Calculated properties

PBEsol predicts that Co9Cu2Pd in Immm, no. 71 has a magnetic moment per atom of 1.28 μ_B/atom.

LDA gives Ba2RuRhGe2 in P-4m2, no. 115 (+1% axial strain in the [100] direction) a volume per atom of 24.1 Å³ per atom.

HSE06 gives Fe6Ni3Si2Ge in Imm2 a volume per atom of 11.6 Å³ per atom.

PBEsol predicts that Ba2PdCuP2 in P-6m2 (remark: without LO-TO splitting) has a highest phonon wavenumber at q = 0 (without LO–TO splitting) of 294 cm-1.

r2SCAN gives CrCo2 in Immm, no. 71 a density of states within about 0.4 eV of the Fermi energy of 1.080 states/eV per atom, a DOS spin polarization near EF of -41.51 % and a largest local magnetic moment (spin contribution) of 2.503 μ_B.

r2SCAN+D3(BJ)-ATM predicts that K5RbOTe2 in I4mm, no. 107 has an enthalpy of formation of -1.23 eV/atom.

AM05 gives TaAs in I4_1md, no. 109 (+0.5% axial strain in the [001] direction) a frequency of the lowest Γ-point optical mode (negative values denote imaginary frequencies) of 125.7 cm-1.

PBE0-1/3 predicts that GaAl3N4 in R3m (on the lattice of InAl3N4) has a calculated smallest valence-to-conduction band gap at the same k-point of 5.117 eV. Experiment gives Al0.75Ga0.25N (alloy, wurtzite, P63mc) a band gap of 5.25 eV (film, 300 K, deep-UV photoluminescence).

PBEsol gives Ba2Fe2Rh2BiAs3 in C2, no. 5 an enthalpy of formation of -0.56 eV/atom.

PBEsol gives TiAuZn in P6_3/mmc, no. 194 a ρ(300 K) of 31.2 micro-ohm cm.

r2SCAN predicts that HP3-SiS2 (+1% axial strain in the [100] direction) has an E(ε) − E(0) of 0.203 meV per atom and a uniaxial stress (tension positive) of 0.369 GPa.

DD-r2SCANH gives defect chalcopyrite CdAl2Se4 in I-4, no. 82 a calculated smallest valence-to-conduction band gap at the same k-point of 3.669 eV. Measurements on it find an optical gap of 2.95 eV (assuming a direct transition, at room temperature, by optical transmittance and reflectance, on a single crystal).